Computed values

* Ag2SnTe3 (Cc): r²SCAN+rVV10 average volume per atom 32.8 Å³/atom
* SiP2ON4 (Pbam): r²SCAN average volume per atom 9.6 Å³/atom
* rubidium monofluorophosphate (Rb2PO3F) (Pnma): r²SCAN average volume per atom 18.1 Å³/atom [measured: volume 18.15 Å³/atom (290 K, diffraction)]
* CsFeO2 (I-42d): PBE average volume per atom 18.7 Å³/atom
* K4BaI5 (P4/nmm): r²SCAN average volume per atom 44.8 Å³/atom
* NiWO4 (P2/c): r²SCAN+rVV10 average volume per atom 10.5 Å³/atom [measured: volume 10.65 Å³/atom (diffraction)]
* NiMnFeF6 (P312): r²SCAN+U average volume per atom 11.8 Å³/atom
* Cs2ZrSe3 (Cmcm): PBE average volume per atom 38.8 Å³/atom
* LiGeI3 (P3m1): r²SCAN+D4 average volume per atom 34.9 Å³/atom
* V2O3(OH) (P21): r²SCAN+U+rVV10 average volume per atom 8.8 Å³/atom
* LaCrO4F (Pnma): BEEF-vdW average volume per atom 17.1 Å³/atom
* KNaCd2Bi2 (Amm2): r²SCAN average volume per atom 33.6 Å³/atom
* KV2O4 (C2/m): PBE average volume per atom 13.5 Å³/atom
* GdRuGa3 (Pm-3m): r²SCAN average volume per atom 17.6 Å³/atom
* Cu2CoSnS4 (I-42m): PBE average volume per atom 19.7 Å³/atom [measured: volume 19.63 Å³/atom (diffraction)]
* thorium pyrophosphate (ThP2O7) (P2_1/m): r²SCAN+rVV10 average volume per atom 16.8 Å³/atom